Computed values

compound  space group  experiment  theory  mean atomic volume [Å3/atom]
Al4TeSeS2  Pm  -  PET-OMat-S (machine-learned potential)  27.0
Se  #12  Se (P21/c): volume = 28.47 Å³/atom (173 K, diffraction)  PET-OMat-S (machine-learned potential)  23.9